{"formula": "Sn₄SeS₃", "sg": "Pm, monoclinic", "xc": "GW (G0W0@HSE06)", "calculated band gap [eV]": 0.7, "experiment": "SnS0.75Se0.25 (alloy, orthorhombic, Pnma): smallest direct gap 1.2 eV (film, UV-Vis transmission)"}
{"formula": "W2TiS2Se4", "sg": "P3m1", "case": "-3.6% uniaxial strain along [11-20], other dimensions held", "xc": "r²SCAN+rVV10", "DOS within ~0.2 eV of E_F [states/eV per atom]": 0.228}
{"formula": "BaVCoP2", "sg": "I-4m2", "xc": "WC", "DOS within ~0.2 eV of E_F [states/eV per atom]": 0.902, "near-E_F spin polarization [%]": 35.67, "maximum site-projected spin moment [μ_B]": 0.501}
{"formula": "Hf2ZrMoN2", "sg": "Amm2", "xc": "r²SCAN+rVV10", "E_form [eV atom⁻¹]": -1.1}
{"formula": "HfCoSi (hafnium cobalt silicide)", "sg": "Pnma, orthorhombic", "case": "under biaxial strain of +1.2% in the (001) plane", "xc": "MS-B86bl", "calculated band gap [eV]": 0.0}
{"formula": "Pd-Pt-Cu compound Pd₂PtCu₅", "sg": "Cmmm, orthorhombic", "xc": "r2SCAN", "ρ_calc [g/cm3]": 11.62, "average nearest-neighbor distance [Å]": 2.573, "cell length a [Å]": 7.005, "unit cell dimension b [Å]": 7.671, "c [Å]": 3.859, "mean Cu-site bond distance (CN = 12) [Å]": 2.638}
{"formula": "double perovskite Ba₂ZnUO₆", "xc": "r2SCAN", "remark": "doubtful", "harmonic mean of the directional hole effective masses [m₀]": 1.359}
{"formula": "SiO2", "sg": "P6322", "case": "-2.4% uniaxial strain along [0001], other dimensions held", "xc": "rigid-ion Morse (force field)", "remark": "doubtful", "E_strain [meV per atom]": 7.191, "uniaxial stress (tension positive) [GPa]": -5.510}
{"formula": "C₁₄H₁₂Br₄", "sg": "P-1, triclinic", "case": "at p = 0.5 GPa", "xc": "r²SCAN+D3(BJ)-ATM", "harmonic mean of the directional hole effective masses [m₀]": 1.665}
{"formula": "C₈H₈BrNO₂", "sg": "P2₁, monoclinic", "xc": "rVV10", "remark": "doubtful", "harmonic mean of the directional hole effective masses [m₀]": 8.919}
{"formula": "CaSnCl₆ (calcium tin chloride)", "sg": "R-3, rhombohedral", "xc": "SCAN", "remark": "doubtful: it includes the strain energy of another functional's geometry", "E_form [eV atom⁻¹]": -1.7}
{"formula": "Ga₆TeSe₂S₃", "sg": "P3m1, trigonal", "case": "uniaxial [1-100] strain of +1.5%, laterally clamped", "xc": "HSE06+D3", "calculated band gap [eV]": 0.8}
{"formula": "ZnSiN₂", "sg": "R-3m, rhombohedral", "case": "using the ZnCN₂ cell parameters", "xc": "WC", "DOS within ~0.2 eV of E_F [states/eV per atom]": 0.156, "mean Fermi speed [10⁵ m/s]": 3.302}
{"formula": "Fe-Pd-Pt compound Fe₂Pd₃Pt₃", "sg": "Fmmm, orthorhombic", "xc": "r2SCAN", "cell length a [Å]": 7.673, "unit cell dimension b [Å]": 7.763, "c [Å]": 7.795, "ρ_calc [g/cm3]": 14.54, "average nearest-neighbor distance [Å]": 2.729}
{"formula": "Mn₂N (manganese nitride)", "sg": "P-31m, trigonal", "xc": "LDA (VWN)", "calculated band gap [eV]": 0.0}
{"formula": "NbWGe (niobium tungsten germanide)", "sg": "P4/nmm, tetragonal", "xc": "PBEsol+DMFT", "maximum long-time d-shell magnetic moment in the paramagnetic phase [μ_B]": 0.095, "largest instantaneous d-shell magnetic moment [μ_B]": 1.734, "effective mass enhancement": 1.063}
{"formula": "MgGa3", "sg": "Pm-3m", "xc": "MVS", "DOS within ~0.2 eV of E_F [states/eV per atom]": 0.313}
{"formula": "Ti-Ni-Li compound Ti₂NiLi₅", "sg": "I4/mmm, tetragonal", "case": "using the Ti₂NiZn₅ cell parameters", "xc": "r²SCAN+rVV10", "DOS within ~0.2 eV of E_F [states/eV per atom]": 0.929}
{"formula": "Be₂Zn₂STe₃", "sg": "R3m, rhombohedral", "case": "strained +1.12% in shear between [11-20] and [0001]", "xc": "revM11", "calculated band gap [eV]": 6.8}
{"formula": "ScTlS₂ (scandium thallium sulfide)", "sg": "R-3m, rhombohedral", "xc": "MACE-MPA-0 (machine-learned potential)", "isotropic shear modulus μ (Hill approximation) [GPa]": 26.57, "isotropic Young's modulus in the Voigt–Reuss–Hill (VRH) scheme [GPa]": 66.93, "C11 [GPa]": 89.08, "C12 [GPa]": 26.28, "C13 [GPa]": 26.89, "C33 [GPa]": 79.94}
{"formula": "KRb₃I₄ (potassium rubidium iodide)", "sg": "Cmmm, orthorhombic", "xc": "r2SCAN", "m_e* [m₀]": 0.35}
{"formula": "CaAuSb", "sg": "P63mc", "case": "+2.4% biaxial strain in the (10-10) plane", "xc": "PBEsol", "remark": "doubtful: the average over energy may be far from the value at the Fermi level itself, and can even change the other way", "DOS within ~0.2 eV of E_F [states/eV per atom]": 0.057}
{"formula": "Ag₂FeSnS₄ (silver iron tin sulfide)", "sg": "Fmm2, orthorhombic", "case": "under biaxial strain of +1% in the (001) plane", "xc": "HSEsol", "maximum site-projected spin moment [μ_B]": 3.426}
{"formula": "CuBiSb (copper bismuth antimonide)", "sg": "I4mm, tetragonal", "case": "using the CuInSb cell parameters", "xc": "LDA", "calculated band gap [eV]": 0.0}
{"formula": "Na₂LiSbS₄", "sg": "I-4, tetragonal", "xc": "WC", "remark": "doubtful", "m_e* [m₀]": 0.92}
{"formula": "Sc₂SbSe", "sg": "R-3m, rhombohedral", "xc": "MACE-MPA-0 (machine-learned potential)", "isotropic shear modulus μ (Hill approximation) [GPa]": 41.47, "isotropic Young's modulus in the Voigt–Reuss–Hill (VRH) scheme [GPa]": 102.5, "C11 [GPa]": 111.1, "C12 [GPa]": 32.56, "C13 [GPa]": 47.26, "C33 [GPa]": 104.8}
{"formula": "C₈H₁₀N₂O₆", "sg": "P1, triclinic", "case": "at p = 4.5 GPa", "xc": "r²SCAN+D3(BJ)", "remark": "doubtful", "m_e* [m₀]": 3.39}
{"formula": "Hf-Ti-Ru compound Hf₃TiRu₂", "sg": "Amm2, orthorhombic", "xc": "PBEsol", "E_form [eV atom⁻¹]": -0.4}
{"formula": "Fe₃PbTe₂ (iron lead telluride)", "sg": "P6₃/mmc, hexagonal", "case": "using the Fe₃GeTe₂ cell parameters", "xc": "r²SCAN+rVV10", "maximum site-projected spin moment [μ_B]": 2.733, "Poisson's ratio ν_H in the Hill approximation": 0.386}
{"formula": "C₁₂H₃₆Cl₁₂O₆S₆Tc₃", "sg": "P-1, triclinic", "xc": "HSE06", "calculated band gap [eV]": 3.1}
{"formula": "Mg-Pd-Ga compound MgPdGa", "sg": "I4mm, tetragonal", "xc": "HSE06", "calculated band gap [eV]": 0.0}
{"formula": "VMo₂TaSe₈ (vanadium molybdenum tantalum selenide)", "sg": "P3m1, trigonal", "case": "uniaxial strain ∥ [11-20]: +1.5%", "xc": "r²SCAN+rVV10", "DOS within ~0.4 eV of E_F [states/eV per atom]": 0.200, "near-E_F spin polarization [%]": -7.33, "maximum site-projected spin moment [μ_B]": 1.154, "E_strain [meV per atom]": 2.176, "uniaxial stress (tension positive) [GPa]": 2.161}